Calculated properties

When Sb incorporated on the Sn sublattice (next to 6 S) in Sn3PtS7Se [No. 8] (1-in-6 replacement) is calculated with HSE06 (remark: doubtful), the calculated widest gap near the Fermi level is 0.573 eV, the net spin moment of the cell is 0.500 μB and the largest spin moment on one atom is 0.089 μB. When NiPtO3 [R-3] is calculated with PBEsol (remark: not the ground state), the calculated widest gap near the Fermi level is 0.377 eV and the calculated gap between filled and empty levels is 0.377 eV. We ran revM11 on Cs substituting for Fr in Fr2MoAgBr6 [Fm-3m] (1 in 8) and found that its calculated widest gap near the Fermi level is 7.683 eV, its calculated gap between filled and empty levels is 7.683 eV, its net spin moment of the cell is 12 μB and its largest spin moment on one atom is 2.661 μB. We ran PBEsol on neutral H at an interstitial site in SrCuO6I [No. 149] (27-atom simulation cell) (remark: doubtful: two programs disagree under PBEsol) and found that its calculated widest gap near the Fermi level is 0.537 eV and its calculated gap between filled and empty levels is 0.000 eV. When a neutral Br interstitial in La2GeBr2 [No. 164] (35-atom simulation cell) is calculated with r2SCAN+rVV10, the calculated widest gap near the Fermi level is 0.633 eV and the calculated gap between filled and empty levels is 0.000 eV. We ran r2SCAN on N incorporated on the S sublattice in a sheet of HfSn2S2Se4 (1-in-6 replacement) and found that its calculated widest gap near the Fermi level is 0.704 eV and its calculated gap between filled and empty levels is 0.000 eV. We ran PBEsol on ordered BaSe0.25Te0.75 [No. 47] and found that its calculated widest gap near the Fermi level is 1.479 eV and its calculated gap between filled and empty levels is 1.479 eV. When calcium hexafluorotitanate [No. 225] is calculated with HSE06, the calculated widest gap near the Fermi level is 6.990 eV and the calculated gap between filled and empty levels is 6.990 eV. We ran HSE06 on a neutral Te antisite on the Zn site (next to 1 S and 3 Te) in ordered ZnS0.125Se0.125Te0.75 [No. 25] (32-atom simulation cell) and found that its calculated widest gap near the Fermi level is 1.034 eV and its calculated gap between filled and empty levels is 0.174 eV. We ran HSE06 on Si incorporated on the Sn sublattice in Cs-K-Zn-Sn compound CsKZnSn [No. 11] (1-in-8 replacement) and found that its calculated widest gap near the Fermi level is 0.560 eV and its calculated gap between filled and empty levels is 0.560 eV. We ran LDA on In substituting for Mg (site 2 of 3) in Mg3Cd3Se2Te4 [P3m1] (1 in 9) and found that its calculated widest gap near the Fermi level is 0.541 eV and its calculated gap between filled and empty levels is 0.000 eV. In the lab, undoped KTa0.5Nb0.5O3 (alloy) shows a band gap of 3.6 eV. When Na incorporated on the K sublattice in ordered KTa0.5Nb0.5O3 [No. 44] (1-in-8 replacement) is calculated with PBEsol (remark: doubtful: the cells may differ in a second way, such as a distortion that only some of them made, so their differences needn't come from the stated change), the calculated widest gap near the Fermi level is 1.997 eV and the calculated gap between filled and empty levels is 1.997 eV. We ran GW (G₀W₀@HSE06) on S incorporated on the Te sublattice (site 2 of 7) in ordered Sn0.375Ge0.625Se0.125Te0.875 [No. 1] (1-in-14 replacement) (remark: doubtful) and found that its calculated widest gap near the Fermi level is 0.289 eV and its calculated gap between filled and empty levels is 0.289 eV. When a neutral In vacancy (site 3 of 3) in In3Al2N3P2 [No. 8] (30-atom simulation cell) is calculated with M08-HX, the calculated widest gap near the Fermi level is 2.590 eV, the calculated gap between filled and empty levels is 2.590 eV, the net spin moment of the cell is 1 μB and the largest spin moment on one atom is 0.464 μB. We ran mBEEF on HfWO5 (hafnium tungsten oxide) [No. 9] and found that its calculated widest gap near the Fermi level is 2.529 eV and its calculated gap between filled and empty levels is 2.529 eV. Measurements on GaSb (F-43m) find a band gap of 0.73 eV (zincblende, 300 K). When zinc blende gallium antimonide is calculated with HISS, the calculated widest gap near the Fermi level is 1.238 eV and the calculated gap between filled and empty levels is 1.238 eV. When a neutral Y interstitial in Y3Sc3In2N8 (yttrium scandium indium nitride) [No. 6] (32-atom simulation cell) is calculated with r2SCAN+D3(BJ)-ATM, the calculated widest gap near the Fermi level is 1.150 eV and the calculated gap between filled and empty levels is 0.000 eV. When a neutral Zn vacancy (next to 3 S and 1 Se) in ordered Mg0.4Zn0.6S0.8Se0.2 [No. 8] (30-atom simulation cell) is calculated with optB88-vdW (remark: doubtful: the moment doesn't fit the electron count, so bands are partly filled on this k-mesh), the calculated widest gap near the Fermi level is 2.078 eV and the calculated gap between filled and empty levels is 0.000 eV. We ran PBEsol on Hg incorporated on the In sublattice in InFeB2O6 [No. 148] (1-in-7 replacement) (remark: not the ground state) and found that its calculated widest gap near the Fermi level is 0.444 eV and its calculated gap between filled and empty levels is 0.000 eV. When In substituting for Cu in stannite Cu2HgSiTe4 [I-42m] (1 in 8) is calculated with AK13, the calculated widest gap near the Fermi level is 0.368 eV and the calculated gap between filled and empty levels is 0.000 eV. Experiment gives undoped MgBi2O6 (P42/mnm) a band gap of 1.8 eV (powder, optical band gap). We ran HISS+SOC on As incorporated on the Bi sublattice in MgBi2O6 (magnesium bismuth oxide) [No. 136] (12.5% As substitution) and found that its calculated widest gap near the Fermi level is 2.359 eV and its calculated gap between filled and empty levels is 2.359 eV. When YSiO [No. 166] is calculated with DD-RSH-CAM, the calculated widest gap near the Fermi level is 1.233 eV and the calculated gap between filled and empty levels is 1.233 eV. We ran vdW-DF2 on Ru substituting for Ir (site 3 of 4) in V2IrCoGe2 [Pm] (1 in 8) and found that its calculated widest gap near the Fermi level is 0.398 eV and its calculated gap between filled and empty levels is 0.000 eV. When a neutral Cu vacancy in YCuS2 (yttrium copper sulfide) [No. 14] (32-atom simulation cell) is calculated with r2SCAN+rVV10, the calculated widest gap near the Fermi level is 1.667 eV and the calculated gap between filled and empty levels is 0.000 eV. When Cd incorporated on the Hg sublattice in Ag2HgGeTe4 [No. 82] (1-in-4 replacement) is calculated with HSEsol, the calculated widest gap near the Fermi level is 0.499 eV and the calculated gap between filled and empty levels is 0.499 eV. We ran HSE06 on Sc substituting for La in La2Zr2O7 [Fd-3m] (1 in 8) and found that its calculated widest gap near the Fermi level is 5.577 eV and its calculated gap between filled and empty levels is 5.577 eV. We ran HSE06 on InAl2P2Sb [No. 8] and found that its calculated widest gap near the Fermi level is 1.694 eV and its calculated gap between filled and empty levels is 1.694 eV. We ran RS-DDH on a neutral S vacancy (site 1 of 2) in ordered SnS0.5Se1.5 [No. 156] (36-atom simulation cell) and found that its calculated widest gap near the Fermi level is 1.286 eV and its calculated gap between filled and empty levels is 1.286 eV. We ran HSE06 on a neutral Ar interstitial in RbFeO6I [P312] (27-atom cell) and found that its calculated widest gap near the Fermi level is 3.170 eV, its calculated gap between filled and empty levels is 3.170 eV, its net spin moment of the cell is 6 μB and its largest spin moment on one atom is 1.867 μB. We ran HSE06 on ordered Ge0.25Si0.75 [No. 6] and found that its calculated widest gap near the Fermi level is 0.789 eV and its calculated gap between filled and empty levels is 0.789 eV. We ran PBEsol on Ca substituting for Ba (12-fold site) in BaHf2O5 [C2/m] (1 in 6) and found that its calculated widest gap near the Fermi level is 3.481 eV and its calculated gap between filled and empty levels is 3.481 eV. We ran LDA on Se incorporated on the As sublattice (next to 2 Al and 2 B) in Al2BAs3 [No. 44] (1-in-27 replacement) (remark: doubtful: the moment doesn't fit the electron count, so bands are partly filled on this k-mesh) and found that its calculated widest gap near the Fermi level is 0.647 eV and its calculated gap between filled and empty levels is 0.000 eV.